Within r2SCAN, Zr2CaBaO6 (space group Imm2) is found to have an electron DOS mass mde of 1.3 m_0, an effective density of states in the conduction band at 300 K of 3.8e+19 cm^-3, an energy of the next conduction band above the lowest one of 0.00 eV, an effective hole mass of 2.5 m_0, a hole density-of-states effective mass of 4.7 m_0 and a valence band effective density of states Nv at 300 K of 2.6e+20 cm^-3.
Within r2SCAN, CsPdH3 (space group P63/mmc) is found to have an interband part of Im ε(ω) at a photon energy of 0.5 eV of 25, an interband part of Im ε(ω) at a photon energy of 0.75 eV of 3.9, an interband part of Im ε(ω) at a photon energy of 1 eV of 1.4, an interband part of Im ε(ω) at a photon energy of 1.25 eV of 0.72, an interband part of Im ε(ω) at a photon energy of 1.5 eV of 0.45 and an interband part of Im ε(ω) at a photon energy of 2 eV of 0.27.
Within r²SCAN+U shifted to the HSE06 gap, FeMnMgO4 (space group P4122) is found to have an ordinary index no at 589 nm (E ⊥ c) of 2.31 and a refractive index nc at 589 nm of 2.24.
Within r2SCAN, In2PtLa (space group Cmcm) is found to have a Bader volume averaged over La sites of 23.1 Å^3, a Bader volume averaged over Pt sites of 26.6 Å^3 and a Bader volume averaged over In sites of 22.7 Å^3.
Within r2SCAN, ScZn2Si (space group P4/mmm) is found to have a Bader volume averaged over Sc sites of 10.7 Å^3, a Bader volume averaged over Zn sites of 15.6 Å^3 and a Bader volume averaged over Si sites of 20.8 Å^3.
Zn3MnSc4 (space group P4/mmm) was studied in r2SCAN, where its Bader volume averaged over Sc sites equals 12.5 Å^3, its Bader volume averaged over Mn sites equals 25.4 Å^3 and its Bader volume averaged over Zn sites equals 24.8 Å^3.
Within r2SCAN, In8Ag2Cu3 (space group Cmmm) is found to have a Bader volume averaged over Cu sites of 15.9 Å^3, a Bader volume averaged over Ag sites of 21.7 Å^3 and a Bader volume averaged over In sites of 22.9 Å^3.
PdYLaSe3 (space group P21/m) was studied in r2SCAN, where its E_f equals -1.87 eV per atom.
Pd4Ni (space group R-3m) was studied in r2SCAN, where its on-site magnetic moment m_Ni equals 1.14 μ_B.
Within r2SCAN, Fe2BaC2 (space group I4/mmm) is found to have a volume-specific absorption cross-section σ_abs/V of a small sphere in H₂O (400–700 nm) of 22 μm²/μm³ and a volume-specific absorption cross-section σ_abs/V of a small sphere in H₂O (700–1350 nm) of 6.4 μm²/μm³.
Within r²SCAN+rVV10, AcIF2 (space group P-3m1) is found to have a principal EFG component Vzz at the Ac site of 12.8 ×10²¹ V/m², an EFG asymmetry parameter η at the Ac site of 0.00, a principal EFG component Vzz at the I site of 2.70 ×10²¹ V/m², an EFG asymmetry parameter η at the I site of 0.00, an I quadrupolar coupling constant CQ (absolute value) of 44.9 MHz and a highest I NQR frequency of 13.5 MHz.
Within r2SCAN, Ag8Pd4Ba (space group I4/mmm) is found to have an elastic stiffness C11 of 167 GPa, an elastic stiffness C12 of 43.4 GPa, an elastic stiffness C13 of 73.4 GPa, an elastic stiffness C33 of 149 GPa, an elastic stiffness C44 of 26.1 GPa and an elastic stiffness C66 of 14.9 GPa.
W2InAgO8 (space group C2/c) was studied in r2SCAN, where its V/N equals 12.5 Å^3/atom. When W2InAgO8 (P2/c) is measured, the volume is 12.95 Å³/atom (diffraction).
MnCo2 (space group I4/mmm) was studied in r2SCAN, where its magnetic polarization J equals 2.35 T and its spin polarization P at the Fermi energy equals -23 %.
AlAgGe2O6 (space group C2/c) was studied in r2SCAN, where its E_f equals -1.89 eV per atom.
Within r2SCAN, ZnMg5 (space group P4/mmm) is found to have a Bader volume averaged over Mg sites of 18.5 Å^3 and a Bader volume averaged over Zn sites of 32.8 Å^3.